Calculations on Mg₂AlGa₃O₈ in Cm, no. 8 with PBEsol yield a bulk elastic modulus of 194 GPa.

Calculations on Y2LuGaN in P4/mmm with PET-MAD-S 1.6 (machine-learned potential) yield a bulk elastic modulus of 83 GPa.

With PBEsol, we obtain for SrCuNiZn2 in Cmcm a bulk elastic modulus of 74 GPa.

Calculations on ordered Sn₀.₄Si₀.₁Ge₀.₅ in R3m, no. 160 with PET-OMat-S (machine-learned potential) yield a bulk elastic modulus of 48 GPa.

With SevenNet-l3i5 (machine-learned potential), we obtain for AgScPbO₄ in I4̄, no. 82 a bulk elastic modulus of 42 GPa.

Calculations on Zn₂GeSiSb₄ in I4̄, no. 82 with MACE-MPA-0 (machine-learned potential) yield a bulk elastic modulus of 49 GPa.

With SevenNet-l3i5 (machine-learned potential), we obtain for Mg₄Zn₃Ga in P4/mmm, no. 123 a bulk elastic modulus of 48 GPa.

With LDA, we obtain for HgGaAlS₃Se in P1, no. 1 a bulk elastic modulus of 46 GPa.

With PBEsol, we obtain for zinc-blende MgSe in F4̄3m, no. 216 a bulk elastic modulus of 48 GPa. Experiment gives MgSe (Fm-3m) a bulk modulus of 62.8 GPa (powder, energy-dispersive X-ray diffraction under pressure).

With PET-OMat-S (machine-learned potential), we obtain for VCr2Rh9 in P-3m1 a bulk elastic modulus of 226 GPa.

With PET-OMAD-S (machine-learned potential), we obtain for NbTaRuC in P6̄m2, no. 187 a bulk elastic modulus of 249 GPa.

Calculations on Zr₂Sn₃S₁₀ in P3̄m1, no. 164 with rVV10 yield a bulk elastic modulus of 37 GPa.

Calculations on AgCaAlTe₃ in P1, no. 1 with SevenNet-l3i5 (machine-learned potential) (remark: doubtful) yield a bulk elastic modulus of 37 GPa.

With PBEsol, we obtain for AuCuGa₂Te₂Se₂ in C2, no. 5 a bulk elastic modulus of 61 GPa.

Calculations on Au₂CdZn₃AlGaS₈ in P1, no. 1 with MACE-MPA-0 (machine-learned potential) yield a bulk elastic modulus of 47 GPa.

Calculations on ScZr5 in P-62m with PET-OMAD-S (machine-learned potential) yield a bulk elastic modulus of 82 GPa.

With PBEsol, we obtain for LuNbO₄ in Cmc2₁, no. 36 a bulk elastic modulus of 102 GPa.

Calculations on InGa₆P₇ in R3m, no. 160 with PET-OMAD-S (machine-learned potential) yield a bulk elastic modulus of 76 GPa.

Calculations on Ba2GaAl7 in P-4m2 with PBEsol yield a bulk elastic modulus of 56 GPa.

With PET-OMAD-S (machine-learned potential), we obtain for MgTaPt₂ in P4/mmm, no. 123 a bulk elastic modulus of 164 GPa.

Calculations on MoGeSi in Fdd2, no. 43 with PBEsol yield a bulk elastic modulus of 194 GPa.

With PET-OMat-S (machine-learned potential), we obtain for LaMnBiO₆ in P312, no. 149 (remark: not the ground state) a bulk elastic modulus of 122 GPa.

Calculations on NaAg₃TiS₄ in P4̄3m, no. 215 with PBEsol yield a bulk elastic modulus of 41 GPa.

With SevenNet-0 (machine-learned potential), we obtain for MgNb2O6 in C2/m a bulk elastic modulus of 93 GPa.